Calculated properties

crystal; space group; system; method; remark; result; experiment
valentinite (Sb2O3); -; -; r²SCAN+rVV10; -; enthalpy of formation -1.45 eV/atom; formation enthalpy -708.6 kJ/mol (valentinite, 298.15 K)
Sn2OF2; C2/m; -; rev-vdW-DF2; -; "theoretical density 5.12 g/cm^3; formation energy ΔE_cp relative to the most competing phases -8 meV per atom"; density 5.11 g/cm³ (single crystal, measured density)
rhombohedral Ba2TiO3(TeO3); R3m; -; r²SCAN; -; "theoretical density 5.98 g/cm^3; formation energy ΔE_cp relative to the most competing phases 102 meV per atom; cohesive energy of the solid 5.46 eV/atom"; -
rhombohedral Y2TiAl3; R-3m; wavelength: 555, thickness: 10; PBEsol; -; "plasma energy (minimum over polarisation directions) 2.47 eV; ratio of the second-largest to the largest principal plasma energy 0.95; reflectance R at λ = 555 nm 55 %; plasmonic quality factor −ε_1/ε_2 at 555 nm 0.13; lightness L* 79; CIE a* 1"; -
monoclinic LiMoO3(OH)·H2O; P2_1; -; r²SCAN+rVV10; -; mean atomic volume 9.2 Å^3/atom; -
orthorhombic AgGaO2; Pna2_1; -; r²SCAN; -; mean atomic volume 13.6 Å^3/atom; volume 13.59 Å³/atom (293 K, diffraction)
cubic SrCaRh4; F-43m; -; r²SCAN with the coupling to phonons; -; electronic heat capacity coefficient γ_el (r2SCAN functional) 58.02 mJ/(mol K²); -
monoclinic UB2O6; C2; -; HSE06; -; calculated smallest direct band-gap energy E_g,dir 4.77 eV; -
rhombohedral Li8ThO6; R-3; -; r²SCAN; -; "largest principal effective mass of holes 3.18 m_e; separation ΔE between the top valence band and the next lower band at the hole band edge 0.27 eV; minimum interband spacing to the next-higher band over near-edge electron states 0.95 eV; minimum energy spacing between the highest and second-highest valence bands near the band edge 0.13 eV"; -
tetragonal SmAuBi2; P4/nmm; -; r²SCAN+rVV10; -; mean atomic volume 26.3 Å^3/atom; -
tetragonal Li4Hg; I4/m; -; r²SCAN, from the optical spectrum; -; intraband plasma frequency 6.17 eV; -
RuB; P-6m2; -; anisotropic Eliashberg theory in PBEsol; -; anisotropic Eliashberg T_c 0.0 K; -
tetragonal LaRu2Si2; I4/mmm; -; PBEsol; -; "logarithmically averaged phonon energy ħω_log 19.1 meV; electron–phonon coupling constant times mean square phonon energy 159 meV²"; -
orthorhombic Ba2Bi2Sb; Immm; -; r²SCAN+rVV10; -; net spin moment 0.00 μ_B/atom; -
hexagonal YMgAl; P-62m; wavelength: 532, thickness: 10; r²SCAN; -; "CIELAB chroma C*_ab 5; solar absorptivity of a planar surface 39 %; light transmittance τ_v of a layer of thickness 10 nm under daylight illumination 19 %; photon-energy span of the hyperbolic band 0.00 eV; reflectance difference between polarizations at 532 nm 8 points"; -
tetragonal NaTlCl4; I-42m; -; r²SCAN+rVV10; -; mean atomic volume 28.0 Å^3/atom; -
RbTl2BSe3; P21; -; r²SCAN+rVV10; -; "theoretical density 6.17 g/cm^3; formation energy ΔE_cp relative to the most competing phases 9 meV per atom; cohesive energy of the solid 3.47 eV/atom"; -
tetragonal InCrF4; P4/mmm; -; r²SCAN; or more; electron effective mass in the heaviest direction 50 m_e; -
trigonal Li3TlCl6; P-31c; -; r²SCAN+rVV10; -; "wavenumber of the softest optical phonon 25 cm^-1; wavenumber of the highest vibrational mode at the Brillouin zone center with TO–LO splitting 349 cm^-1; total width Δω of the hyperbolic spectral ranges 114 cm^-1; wavenumber of the lowest infrared-active vibration 65 cm^-1"; -
orthorhombic CsKAu; Pnma; -; LDA; -; net spin moment 0.00 μ_B/atom; -
alpha-LaS2; -; -; HSE06; -; calculated smallest direct band-gap energy E_g,dir 1.77 eV; -
orthorhombic NaBaOsH7; C222_1; -; PBEsol; -; theoretical density 4.82 g/cm^3; -
BiCdO2Br; I4mm; -; r²SCAN+D3; -; "total width Δω of the hyperbolic spectral ranges 250 cm^-1; wavenumber of the softest optical phonon 29 cm^-1"; -
TmB2C2; I4/mcm; -; r²SCAN; 4f levels left out; calculated energy band gap 0.00 eV; -
hexagonal Be3B3C3N; P6_3/mmc; -; r²SCAN; -; enthalpy of formation -0.11 eV/atom; -
rhombohedral LuThS2; R-3m; -; r²SCAN; -; mean atomic volume 21.4 Å^3/atom; -
antiperovskite Fe3PdN; -; -; PBEsol; -; "average phonon-limited current spin polarization 32 %; maximum spin polarization of the phonon-limited current over all directions 32 %; unsigned mean current spin polarisation with phonon scattering alone 32 %; phonon-limited resistivity along the most conductive direction at 300 K 30.99 μΩ·cm"; -
orthorhombic Sr2CdAs2; Pmmn; -; HSE06; -; mean atomic volume 29.0 Å^3/atom; Sr2CdAs2 (Cmc21): volume 28.52 Å³/atom (150 K, diffraction)
tetragonal NaICl4; P4/mcc; -; r²SCAN; -; "ε_∞ 3.72; wavenumber of the softest optical phonon -22 cm^-1; wavenumber of the highest vibrational mode at the Brillouin zone center with TO–LO splitting 304 cm^-1"; -
TaO(PO4); Imm2; -; HSE06; -; mean atomic volume 11.8 Å^3/atom; TaO(PO4) (P21/c): volume 14.08 Å³/atom (diffraction)
delafossite AgInO2; R-3m; -; an independent-particle absorption spectrum (r²SCAN+rVV10, shifted to HSE06's gap); -; "birefringence at 589 nm 0.111; n(589 nm) 2.24; calculated blueshift of the optical absorption onset from the electronic band gap 1.94 eV"; -
tetragonal ordered Na0.5Li0.5Cl; P4/mmm; -; r²SCAN; -; "ε_∞ 2.58; minimum optical phonon frequency at q = 0 48 cm^-1; wavenumber of the highest vibrational mode at the Brillouin zone center with TO–LO splitting 324 cm^-1; Reststrahlen band width (Re ε < 0) within 30–330 cm⁻¹ 183 cm^-1; wavenumber of the lowest infrared-active vibration 48 cm^-1"; -